Calculated properties

Na2VO2N (space group C2/c) by r2SCAN+rVV10 → total magnetic moment per atom 0.00 μB/atom
D03 Fe₃Ge by DFT-PBE → total magnetic moment per atom 1.36 μB/atom; vs lab value: saturation moment per atom 1.323 μB (saturation magnetisation)
ZrRu₃C (space group Pm-3m) by DFT-PBE → total magnetic moment per atom 0.00 μB/atom
Ir2S3 (space group Pbcn) by DFT-r2SCAN → total magnetic moment per atom 0.00 μB/atom
SrMgSi₃ (space group I4mm) by DFT-PBEsol → total magnetic moment per atom 0.00 μB/atom
Nb₃Ru (space group P4/mmm) by DFT-r2SCAN → total magnetic moment per atom 0.00 μB/atom
MoReO6 (space group P4mm) by DFT-PBEsol → total magnetic moment per atom 0.00 μB/atom
PrB4C2 (space group I4/mmm) by DFT-r2SCAN (remark: 4f moments left out) → total magnetic moment per atom 0.00 μB/atom